DFT results

At the Boltzmann equation in PET-MAD, on a structure that the potential relaxed and DFT didn't level, tetragonal KReO₄ (potassium perrhenate) in I4₁/a (temperature: 300) shows a coherence (tunnelling) conductivity normalised to total κ_L at room temperature (BTE, MLIP force constants) of 21.31 %, a relative weight of the four-phonon channel in the scattering of phonons that carry heat, from MLIP-based Boltzmann transport at room temperature of 17.0 %, a mean free path above which phonons carry half of the heat at room temperature (Boltzmann transport, machine-learned potential) of 9.4 nm, a MLIP lattice thermal conductivity in the a direction at room temperature from the phonon BTE of 0.98 W/m·K, a lattice thermal conductivity κ_b at room temperature from BTE calculations with an ML potential of 0.98 W/m·K and a lattice contribution to the c-axis thermal conductivity at room temperature from Boltzmann transport theory with a machine learning potential (MLP) of 0.93 W/m·K. According to Boltzmann equation in PET-MAD, on a structure that the potential relaxed and DFT didn't, BeSO4 in I-4 (temperature: 300) has a coherence (tunnelling) conductivity normalised to total κ_L at room temperature (BTE, MLIP force constants) of 0.98 %, a relative weight of the four-phonon channel in the scattering of phonons that carry heat, from MLIP-based Boltzmann transport at room temperature of 25.0 %, a mean free path above which phonons carry half of the heat at room temperature (Boltzmann transport, machine-learned potential) of 21.6 nm, a MLIP lattice thermal conductivity in the a direction at room temperature from the phonon BTE of 15.52 W/m·K, a lattice thermal conductivity κ_b at room temperature from BTE calculations with an ML potential of 15.52 W/m·K and a lattice contribution to the c-axis thermal conductivity at room temperature from Boltzmann transport theory with a machine learning potential (MLP) of 13.28 W/m·K. At the Boltzmann equation in PET-MAD, on a structure that the potential relaxed and DFT didn't level, orthorhombic Al₂SiO₅ in Pnnm (temperature: 300) shows a coherence (tunnelling) conductivity normalised to total κ_L at room temperature (BTE, MLIP force constants) of 7.67 %, a relative weight of the four-phonon channel in the scattering of phonons that carry heat, from MLIP-based Boltzmann transport at room temperature of 4.4 %, a mean free path above which phonons carry half of the heat at room temperature (Boltzmann transport, machine-learned potential) of 47.9 nm, a MLIP lattice thermal conductivity in the a direction at room temperature from the phonon BTE of 7.42 W/m·K, a lattice thermal conductivity κ_b at room temperature from BTE calculations with an ML potential of 13.07 W/m·K and a lattice contribution to the c-axis thermal conductivity at room temperature from Boltzmann transport theory with a machine learning potential (MLP) of 11.14 W/m·K. Measurements on Al2SiO5 (Pnnm) find a thermal conductivity of 7.58 W/(m K) (andalusite, 293 K). At the Boltzmann equation in PET-OMat, on a structure that the potential relaxed and DFT didn't level, cubic Ni₆MnO₈ in Fm3̄m (temperature: 300) shows a coherence (tunnelling) conductivity normalised to total κ_L at room temperature (BTE, MLIP force constants) of 3.64 %, a relative weight of the four-phonon channel in the scattering of phonons that carry heat, from MLIP-based Boltzmann transport at room temperature of 5.2 %, a mean free path above which phonons carry half of the heat at room temperature (Boltzmann transport, machine-learned potential) of 73.6 nm, a MLIP lattice thermal conductivity in the a direction at room temperature from the phonon BTE of 13.18 W/m·K, a lattice thermal conductivity κ_b at room temperature from BTE calculations with an ML potential of 13.18 W/m·K and a lattice contribution to the c-axis thermal conductivity at room temperature from Boltzmann transport theory with a machine learning potential (MLP) of 13.18 W/m·K. At the Boltzmann equation in PET-OMat, on a structure that the potential relaxed and DFT didn't level, trigonal BaFePtRhO₆ in P312 (temperature: 300) shows a coherence (tunnelling) conductivity normalised to total κ_L at room temperature (BTE, MLIP force constants) of 6.20 %, a relative weight of the four-phonon channel in the scattering of phonons that carry heat, from MLIP-based Boltzmann transport at room temperature of 5.2 %, a mean free path above which phonons carry half of the heat at room temperature (Boltzmann transport, machine-learned potential) of 8.2 nm, a MLIP lattice thermal conductivity in the a direction at room temperature from the phonon BTE of 4.50 W/m·K, a lattice thermal conductivity κ_b at room temperature from BTE calculations with an ML potential of 4.50 W/m·K and a lattice contribution to the c-axis thermal conductivity at room temperature from Boltzmann transport theory with a machine learning potential (MLP) of 1.23 W/m·K. According to Boltzmann equation in PET-OMat, on a structure that the potential relaxed and DFT didn't, monoclinic ordered K₂.₅Na₀.₅Ni₂O₄ in Cm (temperature: 300) has a coherence (tunnelling) conductivity normalised to total κ_L at room temperature (BTE, MLIP force constants) of 37.66 %, a relative weight of the four-phonon channel in the scattering of phonons that carry heat, from MLIP-based Boltzmann transport at room temperature of 17.8 %, a mean free path above which phonons carry half of the heat at room temperature (Boltzmann transport, machine-learned potential) of 2.1 nm, a MLIP lattice thermal conductivity in the a direction at room temperature from the phonon BTE of 0.52 W/m·K, a lattice thermal conductivity κ_b at room temperature from BTE calculations with an ML potential of 1.11 W/m·K and a lattice contribution to the c-axis thermal conductivity at room temperature from Boltzmann transport theory with a machine learning potential (MLP) of 2.32 W/m·K. At the Boltzmann equation in PET-MAD, on a structure that the potential relaxed and DFT didn't level, K4Tl4Al6Si6O24ClF in P23 (temperature: 300) shows a coherence (tunnelling) conductivity normalised to total κ_L at room temperature (BTE, MLIP force constants) of 50.06 %, a relative weight of the four-phonon channel in the scattering of phonons that carry heat, from MLIP-based Boltzmann transport at room temperature of 9.3 %, a mean free path above which phonons carry half of the heat at room temperature (Boltzmann transport, machine-learned potential) of 2.3 nm, a MLIP lattice thermal conductivity in the a direction at room temperature from the phonon BTE of 1.17 W/m·K, a lattice thermal conductivity κ_b at room temperature from BTE calculations with an ML potential of 1.17 W/m·K and a lattice contribution to the c-axis thermal conductivity at room temperature from Boltzmann transport theory with a machine learning potential (MLP) of 1.17 W/m·K. According to Boltzmann equation in PET-MAD, on a structure that the potential relaxed and DFT didn't, monoclinic Cs₂BaSnTe₄ in P2₁/c (temperature: 300) has a coherence (tunnelling) conductivity normalised to total κ_L at room temperature (BTE, MLIP force constants) of 40.00 %, a relative weight of the four-phonon channel in the scattering of phonons that carry heat, from MLIP-based Boltzmann transport at room temperature of 11.9 %, a mean free path above which phonons carry half of the heat at room temperature (Boltzmann transport, machine-learned potential) of 8.1 nm, a MLIP lattice thermal conductivity in the a direction at room temperature from the phonon BTE of 0.28 W/m·K, a lattice thermal conductivity κ_b at room temperature from BTE calculations with an ML potential of 0.26 W/m·K and a lattice contribution to the c-axis thermal conductivity at room temperature from Boltzmann transport theory with a machine learning potential (MLP) of 0.27 W/m·K. At the Boltzmann equation in PET-MAD, on a structure that the potential relaxed and DFT didn't level, rhombohedral SrBiScHfO₆ in R3 (temperature: 300) shows a coherence (tunnelling) conductivity normalised to total κ_L at room temperature (BTE, MLIP force constants) of 28.80 %, a relative weight of the four-phonon channel in the scattering of phonons that carry heat, from MLIP-based Boltzmann transport at room temperature of 14.3 %, a mean free path above which phonons carry half of the heat at room temperature (Boltzmann transport, machine-learned potential) of 19.2 nm, a MLIP lattice thermal conductivity in the a direction at room temperature from the phonon BTE of 2.00 W/m·K, a lattice thermal conductivity κ_b at room temperature from BTE calculations with an ML potential of 2.00 W/m·K and a lattice contribution to the c-axis thermal conductivity at room temperature from Boltzmann transport theory with a machine learning potential (MLP) of 1.66 W/m·K. At the Boltzmann equation in PET-MAD, on a structure that the potential relaxed and DFT didn't level, Cs4GaAlSb4 in Pnma (temperature: 300) shows a coherence (tunnelling) conductivity normalised to total κ_L at room temperature (BTE, MLIP force constants) of 30.54 %, a relative weight of the four-phonon channel in the scattering of phonons that carry heat, from MLIP-based Boltzmann transport at room temperature of 20.6 %, a mean free path above which phonons carry half of the heat at room temperature (Boltzmann transport, machine-learned potential) of 9.3 nm, a MLIP lattice thermal conductivity in the a direction at room temperature from the phonon BTE of 0.23 W/m·K, a lattice thermal conductivity κ_b at room temperature from BTE calculations with an ML potential of 0.27 W/m·K and a lattice contribution to the c-axis thermal conductivity at room temperature from Boltzmann transport theory with a machine learning potential (MLP) of 0.31 W/m·K. At the Boltzmann equation in PET-MAD, on a structure that the potential relaxed and DFT didn't level, tetragonal yttrium lithium fluoride (temperature: 300) shows a coherence (tunnelling) conductivity normalised to total κ_L at room temperature (BTE, MLIP force constants) of 9.00 %, a relative weight of the four-phonon channel in the scattering of phonons that carry heat, from MLIP-based Boltzmann transport at room temperature of 6.0 %, a mean free path above which phonons carry half of the heat at room temperature (Boltzmann transport, machine-learned potential) of 26.5 nm, a MLIP lattice thermal conductivity in the a direction at room temperature from the phonon BTE of 5.27 W/m·K, a lattice thermal conductivity κ_b at room temperature from BTE calculations with an ML potential of 5.27 W/m·K and a lattice contribution to the c-axis thermal conductivity at room temperature from Boltzmann transport theory with a machine learning potential (MLP) of 6.53 W/m·K. When it is measured, the thermal conductivity is 7.2 W/(m K) (single crystal, in the basal plane) and the thermal conductivity is 7.2 W/(m K) (along c, 300 K). At the Boltzmann equation in PET-MAD, on a structure that the potential relaxed and DFT didn't level, minium (lead(II,IV) oxide) (temperature: 300) shows a coherence (tunnelling) conductivity normalised to total κ_L at room temperature (BTE, MLIP force constants) of 14.00 %, a relative weight of the four-phonon channel in the scattering of phonons that carry heat, from MLIP-based Boltzmann transport at room temperature of 14.0 %, a mean free path above which phonons carry half of the heat at room temperature (Boltzmann transport, machine-learned potential) of 23.6 nm, a MLIP lattice thermal conductivity in the a direction at room temperature from the phonon BTE of 1.61 W/m·K, a lattice thermal conductivity κ_b at room temperature from BTE calculations with an ML potential of 1.61 W/m·K and a lattice contribution to the c-axis thermal conductivity at room temperature from Boltzmann transport theory with a machine learning potential (MLP) of 2.02 W/m·K. At the Boltzmann equation in PET-MAD, on a structure that the potential relaxed and DFT didn't level, Ba7Hg2Zn4Hf4O21 in I-4m2 (temperature: 300) shows a coherence (tunnelling) conductivity normalised to total κ_L at room temperature (BTE, MLIP force constants) of 30.15 %, a relative weight of the four-phonon channel in the scattering of phonons that carry heat, from MLIP-based Boltzmann transport at room temperature of 8.6 %, a mean free path above which phonons carry half of the heat at room temperature (Boltzmann transport, machine-learned potential) of 29.8 nm, a MLIP lattice thermal conductivity in the a direction at room temperature from the phonon BTE of 1.28 W/m·K, a lattice thermal conductivity κ_b at room temperature from BTE calculations with an ML potential of 1.28 W/m·K and a lattice contribution to the c-axis thermal conductivity at room temperature from Boltzmann transport theory with a machine learning potential (MLP) of 1.19 W/m·K. At the Boltzmann equation in PET-MAD, on a structure that the potential relaxed and DFT didn't level, tetragonal MgZn₂As₂ in I4₁/acd (temperature: 300) shows a coherence (tunnelling) conductivity normalised to total κ_L at room temperature (BTE, MLIP force constants) of 32.03 %, a relative weight of the four-phonon channel in the scattering of phonons that carry heat, from MLIP-based Boltzmann transport at room temperature of 9.0 %, a mean free path above which phonons carry half of the heat at room temperature (Boltzmann transport, machine-learned potential) of 55.5 nm, a MLIP lattice thermal conductivity in the a direction at room temperature from the phonon BTE of 1.30 W/m·K, a lattice thermal conductivity κ_b at room temperature from BTE calculations with an ML potential of 1.30 W/m·K and a lattice contribution to the c-axis thermal conductivity at room temperature from Boltzmann transport theory with a machine learning potential (MLP) of 1.26 W/m·K. At the Boltzmann equation in PET-MAD, on a structure that the potential relaxed and DFT didn't level, ZrAuIn in F-43m (temperature: 300) shows a coherence (tunnelling) conductivity normalised to total κ_L at room temperature (BTE, MLIP force constants) of 1.22 %, a relative weight of the four-phonon channel in the scattering of phonons that carry heat, from MLIP-based Boltzmann transport at room temperature of 6.4 %, a mean free path above which phonons carry half of the heat at room temperature (Boltzmann transport, machine-learned potential) of 69.3 nm, a MLIP lattice thermal conductivity in the a direction at room temperature from the phonon BTE of 6.86 W/m·K, a lattice thermal conductivity κ_b at room temperature from BTE calculations with an ML potential of 6.86 W/m·K and a lattice contribution to the c-axis thermal conductivity at room temperature from Boltzmann transport theory with a machine learning potential (MLP) of 6.86 W/m·K. According to Boltzmann equation in PET-MAD, on a structure that the potential relaxed and DFT didn't, monoclinic TaSbO₅ in P2₁/c (temperature: 300) has a coherence (tunnelling) conductivity normalised to total κ_L at room temperature (BTE, MLIP force constants) of 2.00 %, a relative weight of the four-phonon channel in the scattering of phonons that carry heat, from MLIP-based Boltzmann transport at room temperature of 2.0 %, a mean free path above which phonons carry half of the heat at room temperature (Boltzmann transport, machine-learned potential) of 99.2 nm, a MLIP lattice thermal conductivity in the a direction at room temperature from the phonon BTE of 13.08 W/m·K, a lattice thermal conductivity κ_b at room temperature from BTE calculations with an ML potential of 15.30 W/m·K and a lattice contribution to the c-axis thermal conductivity at room temperature from Boltzmann transport theory with a machine learning potential (MLP) of 18.69 W/m·K. At the Boltzmann equation in PET-MAD, on a structure that the potential relaxed and DFT didn't level, GaSiTe in R-3m (temperature: 300) shows a coherence (tunnelling) conductivity normalised to total κ_L at room temperature (BTE, MLIP force constants) of 0.19 %, a relative weight of the four-phonon channel in the scattering of phonons that carry heat, from MLIP-based Boltzmann transport at room temperature of 14.8 %, a mean free path above which phonons carry half of the heat at room temperature (Boltzmann transport, machine-learned potential) of 254.7 nm, a MLIP lattice thermal conductivity in the a direction at room temperature from the phonon BTE of 41.48 W/m·K, a lattice thermal conductivity κ_b at room temperature from BTE calculations with an ML potential of 41.48 W/m·K and a lattice contribution to the c-axis thermal conductivity at room temperature from Boltzmann transport theory with a machine learning potential (MLP) of 3.17 W/m·K. At the Boltzmann equation in PET-MAD, on a structure that the potential relaxed and DFT didn't level, tetragonal ZnBeTe₂ in I4̄2d (temperature: 300) shows a coherence (tunnelling) conductivity normalised to total κ_L at room temperature (BTE, MLIP force constants) of 0.77 %, a relative weight of the four-phonon channel in the scattering of phonons that carry heat, from MLIP-based Boltzmann transport at room temperature of 8.6 %, a mean free path above which phonons carry half of the heat at room temperature (Boltzmann transport, machine-learned potential) of 299.3 nm, a MLIP lattice thermal conductivity in the a direction at room temperature from the phonon BTE of 18.06 W/m·K, a lattice thermal conductivity κ_b at room temperature from BTE calculations with an ML potential of 18.06 W/m·K and a lattice contribution to the c-axis thermal conductivity at room temperature from Boltzmann transport theory with a machine learning potential (MLP) of 16.33 W/m·K. According to Boltzmann equation in PET-MAD, on a structure that the potential relaxed and DFT didn't, 2H-YCuO₂ in P6₃/mmc (temperature: 300) has a coherence (tunnelling) conductivity normalised to total κ_L at room temperature (BTE, MLIP force constants) of 0.45 %, a relative weight of the four-phonon channel in the scattering of phonons that carry heat, from MLIP-based Boltzmann transport at room temperature of 10.6 %, a mean free path above which phonons carry half of the heat at room temperature (Boltzmann transport, machine-learned potential) of 182.3 nm, a MLIP lattice thermal conductivity in the a direction at room temperature from the phonon BTE of 20.85 W/m·K, a lattice thermal conductivity κ_b at room temperature from BTE calculations with an ML potential of 20.85 W/m·K and a lattice contribution to the c-axis thermal conductivity at room temperature from Boltzmann transport theory with a machine learning potential (MLP) of 27.57 W/m·K. At the Boltzmann equation in PET-MAD, on a structure that the potential relaxed and DFT didn't level, orthorhombic Cs₂Rb₂Mg₃Br₂Cl₈ in Cmce (temperature: 300) shows a coherence (tunnelling) conductivity normalised to total κ_L at room temperature (BTE, MLIP force constants) of 49.79 %, a relative weight of the four-phonon channel in the scattering of phonons that carry heat, from MLIP-based Boltzmann transport at room temperature of 17.7 %, a mean free path above which phonons carry half of the heat at room temperature (Boltzmann transport, machine-learned potential) of 5.6 nm, a MLIP lattice thermal conductivity in the a direction at room temperature from the phonon BTE of 0.48 W/m·K, a lattice thermal conductivity κ_b at room temperature from BTE calculations with an ML potential of 0.28 W/m·K and a lattice contribution to the c-axis thermal conductivity at room temperature from Boltzmann transport theory with a machine learning potential (MLP) of 0.49 W/m·K. According to Boltzmann equation in PET-MAD, on a structure that the potential relaxed and DFT didn't, monoclinic CuMgO₂ in C2/m (temperature: 300) has a coherence (tunnelling) conductivity normalised to total κ_L at room temperature (BTE, MLIP force constants) of 2.24 %, a relative weight of the four-phonon channel in the scattering of phonons that carry heat, from MLIP-based Boltzmann transport at room temperature of 7.3 %, a mean free path above which phonons carry half of the heat at room temperature (Boltzmann transport, machine-learned potential) of 27.5 nm, a MLIP lattice thermal conductivity in the a direction at room temperature from the phonon BTE of 12.28 W/m·K, a lattice thermal conductivity κ_b at room temperature from BTE calculations with an ML potential of 17.08 W/m·K and a lattice contribution to the c-axis thermal conductivity at room temperature from Boltzmann transport theory with a machine learning potential (MLP) of 14.00 W/m·K. At the Boltzmann equation in PET-MAD, on a structure that the potential relaxed and DFT didn't level, rhombohedral KNaHF in R3m (temperature: 300) shows a coherence (tunnelling) conductivity normalised to total κ_L at room temperature (BTE, MLIP force constants) of 9.98 %, a relative weight of the four-phonon channel in the scattering of phonons that carry heat, from MLIP-based Boltzmann transport at room temperature of 20.5 %, a mean free path above which phonons carry half of the heat at room temperature (Boltzmann transport, machine-learned potential) of 5.6 nm, a MLIP lattice thermal conductivity in the a direction at room temperature from the phonon BTE of 1.91 W/m·K, a lattice thermal conductivity κ_b at room temperature from BTE calculations with an ML potential of 1.91 W/m·K and a lattice contribution to the c-axis thermal conductivity at room temperature from Boltzmann transport theory with a machine learning potential (MLP) of 2.08 W/m·K. At the Boltzmann equation in PET-OMat, on a structure that the potential relaxed and DFT didn't level, Fe2GeO4 in Fd-3m (temperature: 300, grain: 50) shows a coherence (tunnelling) conductivity normalised to total κ_L at room temperature (BTE, MLIP force constants) of 4.96 %, a relative weight of the four-phonon channel in the scattering of phonons that carry heat, from MLIP-based Boltzmann transport at room temperature of 4.7 %, a mean free path above which phonons carry half of the heat at room temperature (Boltzmann transport, machine-learned potential) of 39.2 nm, a MLIP lattice thermal conductivity in the a direction at room temperature from the phonon BTE of 12.84 W/m·K, a lattice thermal conductivity κ_b at room temperature from BTE calculations with an ML potential of 12.84 W/m·K and a lattice contribution to the c-axis thermal conductivity at room temperature from Boltzmann transport theory with a machine learning potential (MLP) of 12.84 W/m·K. According to Boltzmann equation in PET-MAD, on a structure that the potential relaxed and DFT didn't, triclinic CuGeF₆ in P1̄ (temperature: 300) has a coherence (tunnelling) conductivity normalised to total κ_L at room temperature (BTE, MLIP force constants) of 7.67 %, a relative weight of the four-phonon channel in the scattering of phonons that carry heat, from MLIP-based Boltzmann transport at room temperature of 13.8 %, a mean free path above which phonons carry half of the heat at room temperature (Boltzmann transport, machine-learned potential) of 12.5 nm, a MLIP lattice thermal conductivity in the a direction at room temperature from the phonon BTE of 4.00 W/m·K, a lattice thermal conductivity κ_b at room temperature from BTE calculations with an ML potential of 3.94 W/m·K and a lattice contribution to the c-axis thermal conductivity at room temperature from Boltzmann transport theory with a machine learning potential (MLP) of 6.03 W/m·K.